| compound | space group | case | functional | remark | result | measured |
|---|---|---|---|---|---|---|
| monoclinic ScInO₃ | Cm | - | DFT (LDA) | - | CBM effective mass 0.34 mₑ | - |
| orthorhombic ZrTiNbN₃ | Imm2 | -2.4% biaxial strain in the (001) plane | CHGNet 0.3.0 (machine-learned potential) | - | volume 10.8 A^3/atom | - |
| monoclinic ordered W₀.₂₅Mo₀.₇₅S₂ | Cm | -2% uniaxial strain along [010] | PBE+D3(BJ) | - | lattice parameter a 12.19 Å; unit-cell parameter b 3.090 Å; lattice parameter c 10.97 Å; ρ 5.921 g/cc; average nearest-neighbor distance ⟨d_NN⟩ 2.391 Å; shortest W–neighbor distance in the first coordination shell 2.394 Å | - |
| orthorhombic MgAl₂HfO₆ | Pmma | Pmma order with 33% unlike pairs | DFT (PBE) | - | ρ 6.020 g/cc; average nearest-neighbor distance ⟨d_NN⟩ 1.901 Å; lattice parameter a 5.168 Å; unit-cell parameter b 7.576 Å; lattice parameter c 4.970 Å | - |
| LaBiAl2O6 | R32 | - | CHGNet 0.3.0+D3(BJ) (machine-learned potential) | - | volume 10.9 A^3/atom | - |
| VFeCoGe | F-43m | - | DFT (LDA) | - | D(E) averaged from about 0.2 eV below to about 0.2 eV above E_F 0.534 states/eV per atom; Fermi-surface average of v_F 1.930 10⁵ m/s; spin polarisation in the vicinity of the Fermi level 75.29 %; largest local spin magnetic moment μ_spin 1.028 μB | - |
| HfTiO4 | C2/m | -2.4% biaxial strain in the (001) plane | DFT (PBEsol) | doubtful | strain energy 12.96 meV atom⁻¹ | - |
| hexagonal ordered Si₀.₅Ge₀.₅ | P-6m2 | -1% biaxial strain in the (10-10) plane | DFT (r2SCAN) | - | strain energy 2.921 meV atom⁻¹; average in-plane normal stress (+ tensile, − compressive) -2.132 GPa | - |
| monoclinic TiWO₅ | C2 | on the lattice of HfWO5 | mBJ | - | CBM effective mass 1.86 mₑ | - |
| HfZrCrN3 | P3m1 | - | HSEsol | - | theoretical E_gap 0.00 eV | - |
| monoclinic Ga₅AlN₆ | Cm | +4.5% biaxial strain in the (100) plane, other dimensions held | GFN1-xTB (tight binding) | - | strain energy 34.27 meV atom⁻¹; average in-plane normal stress (+ tensile, − compressive) 8.601 GPa | - |
| moschelite (HgI) | I4/mmm | -0.75% uniaxial strain along [100] | LAK | - | CBM effective mass 0.21 mₑ | - |
| cubic Al₄PN₃ | P-43m | - | DFT (PBE) | doubtful | G_VRH 74.67 GPa; E_VRH 191.9 GPa; elastic tensor component C11 215.7 GPa; elastic tensor component C12 115.6 GPa; elastic tensor component C44 97.66 GPa; ν (Hill average) 0.285 | - |
| orthorhombic YNbCoAu | Amm2 | at 3 GPa | DFT (r2SCAN) | - | volume 18.3 A^3/atom | - |
| tetragonal CaCuO₂ | P4/mmm | -1.5% biaxial strain in the (100) plane | PET-MAD-S 1.6 (machine-learned potential) | - | volume 11.4 A^3/atom | - |
| monoclinic Si₂CO₆ | C2 | +1.2% uniaxial strain along [010] | HSE06@PBE | - | theoretical E_gap 8.40 eV | - |
| α-GeTe | R3m | - | PBE0 | - | theoretical E_gap 1.15 eV | optical gap 0.5 eV |
| cubic RuNi₂Ga | Fm-3m | - | MACE-MPA-0 (machine-learned potential) | - | lowest q = 0 optical phonon frequency ν_opt (minus sign if imaginary) 130.2 cm^-1 | - |
| trigonal MgSiNSb | P3m1 | +1% uniaxial strain along [0001] | revPBE | without LO-TO splitting | highest Γ-point phonon frequency 817 cm^-1 | - |
| NbTa3Si4 | Pmmm | - | DFT (PBEsol) | - | D(E) averaged from about 0.2 eV below to about 0.2 eV above E_F 0.422 states/eV per atom | - |
| C14 ZrMn₂ | - | spins ferromagnetic | DFT (PBEsol) | - | lattice parameter a 4.858 Å; lattice parameter c 8.096 Å; ρ 8.073 g/cc; average nearest-neighbor distance ⟨d_NN⟩ 2.556 Å | ZrMn2 (C14, P63/mmc): a = 5.039, c = 8.25 Å (X-ray diffraction) |
| luzonite Al₀.₂₅Ga₀.₇₅As | P-43m | - | GW (G₀W₀@PBE) | - | theoretical minimum vertical band gap 1.588 eV | Al0.25Ga0.75As (alloy, F-43m): band gap 1.81 eV (film, 300 K, direct, reflectivity) |
| tetragonal Mn₃Fe₃GaGe | P4mm | - | MACE-MPA-0 (machine-learned potential) | - | B_0 108 GPa | - |
| trigonal GST225 | - | - | HSE06@PBE | - | theoretical minimum vertical band gap 0.472 eV | optical gap 0.5 eV (hexagonal) |
| tetragonal Hf₂SeSF₄ | P4/mmm | +1.8% shear strain between [001] and [110] | DFT (PBEsol) | - | theoretical E_gap 1.02 eV | - |
| tetragonal RbLaSn₂O₆ | P4/mmm | - | MACE-MPA-0 (machine-learned potential) | - | elastic tensor component C44 77.31 GPa; ν (Hill average) 0.253; isotropic aggregate V_P 6.182 km s⁻¹; polycrystalline shear wave velocity 3.555 km s⁻¹; Debye temperature derived from elastic moduli 487.9 K | - |
| cubic iron(III) phosphide | F-43m | - | DFT (PBE) | - | volume 15.5 A^3/atom | FeP (Pna21): volume 11.65 Å³/atom (diffraction) |
| HfGeO4 | P-421m | - | hybrid DFT (HSE06) | - | theoretical E_gap 4.02 eV | - |
| orthorhombic ordered Cd₀.₂Hg₀.₈Te | Imm2 | - | Stillinger-Weber (force field) | - | G_VRH 15.43 GPa; E_VRH 41.28 GPa; ν (Hill average) 0.338; isotropic aggregate V_P 2.870 km s⁻¹; polycrystalline shear wave velocity 1.421 km s⁻¹; Debye temperature derived from elastic moduli 147.0 K | Cd0.2Hg0.8Te (alloy, F-43m): Young's modulus 48.1 GPa (single crystal, (111) face, Bridgman-grown) |
| InAl3O6 | Cm | - | DFT (PBEsol) | - | formation enthalpy -2.69 eV per atom | - |
| cubic Sc₄TiMn₂₄ | I-43m | - | DFT (PBE) | - | largest local spin magnetic moment μ_spin 0.880 μB | - |
| cation-ordered wurtzite Zn₃WN₄ | - | -3.6% biaxial strain in the (100) plane, other dimensions held | PET-OMat-S (machine-learned potential) | - | strain energy 34.26 meV atom⁻¹; average in-plane normal stress (+ tensile, − compressive) -13.00 GPa | - |